crystal & symmetry & case & expt. & functional & result \\
\hline
MnFePBr & Pmm2 & sheet, 2 layers & - & rVV10 & mean nearest-neighbour distance 2.342 angstrom; z_max − z_min of the atomic positions 9.112 angstrom; mean interlayer distance 5.866 angstrom \\
ZrHfSiO6 & P2 & - & - & DFT-PBEsol & V/N 20.7 A^3/atom \\
HfTiS4 & Pc & - & - & DFT (r2SCAN) & me* 0.95 m_0 \\
Gd2O2Se(11-20) surface & P-3m1 & 7.7-Å-thick slab & - & DFT-PBEsol & VBM depth below vacuum 4.26 eV \\
hexagonal-diamond Ge & P63/mmc & - & Ge (Fd-3m): volume = 22.64 Å³/atom (298 K, diffraction) & DFT (r2SCAN) & V/N 22.9 A^3/atom \\
InAlN2 & Pmn2_1 & - & - & DFT-PBEsol & density 5.536 g/cc; mean nearest-neighbour distance 1.948 angstrom; a 3.296 angstrom; unit-cell parameter b 5.844 angstrom; c-axis length 5.289 angstrom; average distance from In to its 4 nearest neighbors 2.138 angstrom \\
Ga4PAs3 & Amm2 & - & Ga4PAs3 (alloy, F-43m): band gap = 1.72 eV (film, photoluminescence) & DFT (r2SCAN) & computed band gap 1.23 eV \\
La2FeAlO6 & R-3 & Ni substituting for Fe, 1 in 4 & - & PBEsol+U & M_tot per cell 16 μ_B; maximum local spin moment 3.720 μ_B \\